DFT results

Crystal & Space group & Case & Method & Remark & Result & experiment \\
\hline
K3Fe2Cl7 & I4/mmm, tetragonal & - & HSE06 & - & largest local magnetic moment (spin contribution) 3.683 Bohr magnetons & - \\
Hg4GaVO8 & F222, orthorhombic & shear strain of +3.6% between the [001] and [010] directions & PBE+D3(BJ) & doubtful: the differences between the cells may be largely numerical noise or rounding & average electron effective mass 0.43 m0 & - \\
zircon-type LuPO4 & I41/amd & at 10 GPa & PBE0@PBE & - & computed minimum direct energy gap 9.263 eV & LuPO4 (I41/amd) at ambient pressure: band gap 8.3 eV \\
rock-salt PbS & Fm-3m & at 4 GPa & PBE & - & V/N 25.3 Å³ per atom & PbS (Fm-3m) at ambient pressure: volume 25.98 Å³/atom (200 K, diffraction) \\
Sr2RuSnO6 & I4/m, tetragonal & - & r2SCAN & - & computed band-gap energy 0.17 eV & - \\
cubic strontium titanate & Pm-3m, cubic & (110)-plane biaxial strain: -3.6% & HSEsol & - & computed band-gap energy 3.08 eV & unstrained SrTiO3 (Pm-3m): band gap 3.1 eV (powder, diffuse reflectance) \\
ordered TaMoGe1.5Si2.5 & Amm2, orthorhombic & - & RPBE & - & DOS within ~0.4 eV of EF 0.288 states/eV per atom & - \\
SnMgO2 & - & two-dimensional structure, in-plane strain: +1%, biaxial & PBEsol & - & E_vac − E_VBM 5.17 eV & - \\
AuCuO4 & Amm2, orthorhombic & - & PBEsol & - & V/N 10.9 Å³ per atom & - \\
Ta2HfC3 & I4/mmm, tetragonal & - & WC & - & DOS within ~0.2 eV of EF 0.287 states/eV per atom & - \\
GaInAsSb & R3m & - & PBE & - & E_f -0.21 eV per atom & - \\
AlB3N4 & Imm2, orthorhombic & pressure: 1.5 GPa & PBE+D3(BJ) & without LO-TO splitting & ω_max(Γ) 1531 cm⁻¹ & - \\
Cu2NBr & P-4m2, tetragonal & - & PET-OMAD-S (machine-learned potential) & - & minimum optical phonon frequency ω_min at the Γ point (imaginary modes negative) 71.68 cm⁻¹ & - \\
CuAl3 & P4/mmm, tetragonal & - & PBE & - & DOS within ~0.2 eV of EF 0.302 states/eV per atom & - \\
HgGeNP & P-6m2, hexagonal & - & LDA & doubtful: the k-mesh, or the interpolation on it, may be too coarse & DOS within ~0.2 eV of EF 0.859 states/eV per atom; mean Fermi velocity ⟨vF⟩ 3.184 10⁵ m/s & - \\
Y2ScGaN4 & R-3m & -4.5% uniaxial strain along [1-100] & mBJ & - & computed minimum direct energy gap 2.111 eV & - \\
chromium(III) telluride (Cr2Te3) & R-3, rhombohedral & +3.6% strain along [0001], no Poisson relaxation & PBEsol & - & largest local magnetic moment (spin contribution) 2.857 Bohr magnetons; total energy per atom referenced to zero strain 5.768 meV/atom; uniaxial stress (tension positive) 2.146 GPa & unstrained Cr2Te3 (trigonal, Cr-deficient NiAs-type, P-31c): ordered moment 2.6 μB (for Cr, neutron diffraction) \\
TiVO4 & I-4m2 & -1% uniaxial strain along [001] & PBE & - & V/N 11.3 Å³ per atom & - \\
berndtite (tin disulfide) & P-3m1, trigonal & -3% [11-20] uniaxial strain & PBE+D3(BJ) & - & V/N 22.2 Å³ per atom & - \\
LiCrS2 & C2/m & +1.6% biaxial strain in the (001) plane & r2SCAN & - & magnetic moment 0.00 μ_B/atom & - \\
beta-silicon carbide & - & - & PET-OMat-S (machine-learned potential) & - & K0 211 GPa & bulk modulus 224 GPa (β (cubic)) \\
CoAgCu2 & Pmm2, orthorhombic & - & PBEsol & - & magnetic moment 0.39 μ_B/atom & - \\
Sr3AlAs3 & Cmce & -4.5% uniaxial strain along [100] & PBE & - & V/N 28.6 Å³ per atom & unstrained Sr3AlAs3 (Cmce): volume 28.48 Å³/atom (200 K, diffraction) \\
ordered KTa0.5Nb0.5O3 & Fm-3m, cubic & - & GW (G0W0 from PBE) & - & computed minimum direct energy gap 2.637 eV & - \\
layered perovskite KLaTiO4 & - & (001)-plane biaxial strain: +0.8% & LDA & - & computed band-gap energy 2.32 eV & unstrained KLaTiO4 (P4/nmm): band gap 4.09 eV (powder) \\
SrTl & Pm-3m, cubic & - & PBE & - & DOS within ~0.2 eV of EF 0.565 states/eV per atom; mean Fermi velocity ⟨vF⟩ 7.796 10⁵ m/s & - \\
ordered Zr0.5Ti0.5S2 & P-3m1, trigonal & +3% (0001) biaxial strain, out-of-plane dimension fixed & PBE+D3(BJ) & without LO-TO splitting & ω_max(Γ) 343 cm⁻¹ & - \\
Rb3VSe4 & I-42m, tetragonal & - & PBE & - & V/N 45.0 Å³ per atom & - \\
VMoN2 & P4/mmm, tetragonal & - & AM05 & doubtful & largest local magnetic moment (spin contribution) 0.000 Bohr magnetons & - \\
WReSe4 & P-6m2, hexagonal & - & r2SCAN & doubtful: it includes the strain energy of another functional's geometry & E_f -0.33 eV per atom & - \\
FeNi4 & C2/m, monoclinic & - & PBE & - & DOS within ~0.2 eV of EF 1.262 states/eV per atom; near-EF spin polarization -73.67 %; largest local magnetic moment (spin contribution) 2.704 Bohr magnetons & - \\
NiPd & Pm-3m, cubic & - & MEAM (force field) & - & V/N 13.1 Å³ per atom & - \\